optB86b-vdW gives PtSr$_2$ (R$\bar{3}$m) a V/N of 37.1 Å^3/atom.
B3LYP predicts that ordered Mg$_{0.5}$Hg$_{0.5}$O (R$\bar{3}$m) has a V/N of 13.8 Å^3/atom.
rev-vdW-DF2 gives 1T-hafnium diselenide a V/N of 24.9 Å^3/atom.
r2SCAN+rVV10 gives CaLaMgO$_6$Ta (P2$_1$) a V/N of 12.2 Å^3/atom.
rev-vdW-DF2 gives BiOS (I4/mmm) a V/N of 19.0 Å^3/atom.
r²SCAN predicts that TaON (P21/c) (no spin) has a V/N of 13.0 Å^3/atom. Experiment gives TaON (C2/m) a volume of 13.51 Å³/atom (diffraction).
HSE predicts that O$_5$SiV$_2$ (P$\bar{1}$) has a V/N of 10.4 Å^3/atom.
r2SCAN+rVV10 gives vanadium arsenide (P6$_3$/mmc) a V/N of 16.1 Å^3/atom.
r²SCAN gives ScCo2B2 (I4/mmm) a V/N of 10.1 Å^3/atom.
r2SCAN+D4 predicts that As$_2$Bi$_4$Se$_3$ (P$\bar{3}$m1) has a V/N of 28.9 Å^3/atom.
r²SCAN predicts that CuFe$_2$Pd$_6$ (Fmmm) has a V/N of 14.1 Å^3/atom.
r2SCANh predicts that O$_{28}$SbTa$_7$Zn$_8$ (Cm) has a V/N of 13.4 Å^3/atom.
r2SCAN0 gives F$_{32}$Hg$_7$PbRb$_{16}$ (P4/mmm) a V/N of 20.6 Å^3/atom.
r2SCAN+rVV10 predicts that GaOSc$_3$ (Pm$\bar{3}$m) has a V/N of 16.2 Å^3/atom.
r²SCAN predicts that B$_2$C$_6$Ca (Fmm2) has a V/N of 11.4 Å^3/atom.
r²SCAN gives orthorhombic SrSnO3 (Pnma) a V/N of 13.3 Å^3/atom. Measurements on it find a volume of 13.07 Å³/atom (diffraction).